Simulation summary

Q: What does DFT-r2SCAN give for Ti4GeC2S (space group P-6m2)?
A: The V/N is 12.9 Å³ per atom.

Task: estimate the DFT-r2SCAN result for SnYbRa2O6 (space group No. 225).
Answer: V/N 15.4 Å³ per atom

Task: estimate the r2SCAN+rVV10 result for Mg3Rb4Cl10 (space group No. 139).
Answer: V/N 26.0 Å³ per atom

Task: estimate the DFT-r2SCAN result for Li2Cs3F6 (space group No. 139).
Answer: V/N 18.7 Å³ per atom

Task: estimate the DFT-r2SCAN result for CoHf2Ge2 (space group No. 12).
Answer: V/N 16.3 Å³ per atom

Task: estimate the DFT-r2SCAN result for Zn2Rb3Cs3O5 (space group No. 8).
Answer: V/N 23.8 Å³ per atom

Q: What does r2SCAN+rVV10 give for KN2H6I (space group No. 15)?
A: The V/N is 14.0 Å³ per atom.

Q: What does r2SCAN+rVV10 give for SnSeS (space group No. 186)?
A: The V/N is 24.6 Å³ per atom.

Q: What does r2SCAN+rVV10 give for MgCuFrSe2 (space group No. 67)?
A: The V/N is 28.9 Å³ per atom.

Q: What does r2SCAN+U give for PuAc3Rb3O8 (space group No. 166)?
A: The V/N is 21.9 Å³ per atom.

Task: estimate the r2SCAN+rVV10 result for CaCsIBr2 (space group No. 140).
Answer: V/N 38.4 Å³ per atom

In experiments on ScLiCs2Cl6 (R-3m), the volume is 27.66 Å³/atom (diffraction).
Task: estimate the r2SCAN+rVV10 result for ScLiCs2Cl6 (space group No. 225).
Answer: V/N 26.3 Å³ per atom

Task: estimate the r2SCAN+rVV10 result for VTa2Se6 (space group No. 12).
Answer: V/N 22.9 Å³ per atom

Task: estimate the DFT-r2SCAN result for TcZn3Tl2F12 (space group No. 166).
Answer: V/N 16.0 Å³ per atom

Task: estimate the r2SCAN+rVV10 result for Tl2SeS (space group Fmmm).
Answer: V/N 27.1 Å³ per atom

Task: estimate the DFT-r2SCAN result for ZnCuCa2 (space group No. 38).
Answer: V/N 25.0 Å³ per atom

Q: What does DFT-r2SCAN give for Ir2Sc3Si4 (space group No. 62)?
A: The V/N is 16.3 Å³ per atom.

Task: estimate the r2SCAN+rVV10 result for C16H13ClN2S (space group P-1).
Answer: V/N 10.1 Å³ per atom

In experiments on Be2TlF5 (P2/c), the volume is 14.79 Å³/atom (diffraction).
Q: What does DFT-r2SCAN give for Be2TlF5 (space group No. 15)?
A: The V/N is 14.3 Å³ per atom.

Task: estimate the DFT-r2SCAN result for Ga5Ag3Mg4 (space group No. 2).
Answer: V/N 18.6 Å³ per atom

Q: What does DFT-r2SCAN give for Y2MgNi4Sn3 (space group P-4m2)?
A: The V/N is 18.8 Å³ per atom.

Task: estimate the DFT-r2SCAN result for URbO3F (space group No. 11).
Answer: V/N 16.7 Å³ per atom

Q: What does DFT-r2SCAN give for Cu4La3As4O2 (space group No. 139)?
A: The V/N is 18.1 Å³ per atom.

Task: estimate the DFT-r2SCAN result for Au6Ba2GeSb (space group No. 12).
Answer: V/N 25.8 Å³ per atom